Within LDA, Cs3Zn4Sb5O18 (P321) (compare: mixture) is found to have a volume in the local-density approximation of 16.80 Å^3/atom and a LDA-calculated formation enthalpy ΔHf at 0 K of -1.745 eV atom⁻¹.
Measurements on RbCN (Fm-3m) find a formation enthalpy of -117 kJ/mol (298.15 K). orthorhombic RbCN (Imm2) (compare: mixture) was studied in LDA, where its volume in the local-density approximation equals 23.63 Å^3/atom and its LDA-calculated formation enthalpy ΔHf at 0 K equals -0.235 eV atom⁻¹.
Within LDA, cubic Ti2WAl (Fm-3m) (compare: structure) is found to have a volume in the local-density approximation of 15.17 Å^3/atom and a LDA-calculated formation enthalpy ΔHf at 0 K of -0.257 eV atom⁻¹.
cubic Co2RhSn (F-43m) (compare: mixture) was studied in LDA, where its volume in the local-density approximation equals 12.96 Å^3/atom, its LDA-calculated formation enthalpy ΔHf at 0 K equals -0.054 eV atom⁻¹ and its highest LDA on-site magnetic moment equals 1.39 μ_B.
hexagonal KBe4SbO7 (P63mc) (compare: mixture) was studied in LDA, where its volume in the local-density approximation equals 8.69 Å^3/atom and its LDA-calculated formation enthalpy ΔHf at 0 K equals -2.663 eV atom⁻¹.
hexagonal LaNi2SbO6 (P63/m) (compare: mixture) was studied in LDA, where its volume in the local-density approximation equals 12.80 Å^3/atom, its LDA-calculated formation enthalpy ΔHf at 0 K equals -1.871 eV atom⁻¹ and its highest LDA on-site magnetic moment equals 1.44 μ_B.
In experiments on Zr5Si3 (P63/mcm), the volume is 18.71 Å³/atom (diffraction) and the formation enthalpy is -613 kJ/mol, or -0.794 eV/atom. Mn5Si3-type Zr5Si3 (P63/mcm) (compare: mixture) was studied in LDA, where its volume in the local-density approximation equals 18.39 Å^3/atom and its LDA-calculated formation enthalpy ΔHf at 0 K equals -0.875 eV atom⁻¹.
Within LDA, monoclinic CsAs3F10 (Cm) (compare: mixture) is found to have a volume in the local-density approximation of 17.35 Å^3/atom and a LDA-calculated formation enthalpy ΔHf at 0 K of -2.401 eV atom⁻¹.